Calculated properties

vdW-DF3-opt2 gives ordered Sn0.375Ge0.625 (I-42m) a mean atomic volume of 22.3 A^3/atom.

r2SCAN+rVV10 predicts that Al2MoTi3 (P4/mmm) (lattice fixed to that of Ti3MoGa2) has an electronic density of states near the Fermi level (within about 0.2 eV) of 0.604 states/eV per atom.

rev-vdW-DF2 gives BiO3Y (R-3) a computed minimum vertical band gap of 2.631 eV. Experimentally, BiO3Y (defective fluorite-type cubic, Fm-3m) has a smallest direct gap of 3.6 eV (film, spectroscopic ellipsometry and optical transmission).

PET-MAD-S 1.6 (machine-learned potential) gives ordered CdSe0.8Te0.2 (I4/mmm) a bulk modulus B0 of 59 GPa.

GGA-PBEsol gives In2AlP3 (Cm) a softest optical mode frequency at q = 0 (negative if unstable) of 34.97 cm^-1.

optB86b-vdW predicts that O6PbSrTe (P312) has a mean atomic volume of 15.4 A^3/atom.

HSEsol predicts that CN2Nb4 (I-4m2) has a mean atomic volume of 11.7 A^3/atom.

LDA predicts that CaGe2Mg5O2 (Imm2) has a mean atomic volume of 15.8 A^3/atom.

PET-MAD-S 1.6 (machine-learned potential) gives Cs4F5Tl (I4) a GH of 9.92 GPa, an isotropic Young's modulus in the Voigt–Reuss–Hill (VRH) scheme of 26.04 GPa, a C11 of 42.71 GPa, a C12 of 14.18 GPa, a C13 of 12.24 GPa and a C33 of 45.89 GPa.

SCAN+rVV10 predicts that BiGa2InP2 (Cm) has an enthalpy of formation of -0.20 eV atom⁻¹.

GGA-PBEsol gives Ag2Li2P2Sr (R-3m) (remark: doubtful: the gap is so narrow that the bands may be inverted) a hole effective mass (harmonic mean over directions) of 0.224 mₑ.

GGA-PBEsol gives Ga2Ni2Sn (P-3m1) (under biaxial strain of -4.5% in the (0001) plane) (remark: without LO-TO splitting) a maximum zone-center phonon frequency (no LO-TO splitting) of 261 cm^-1.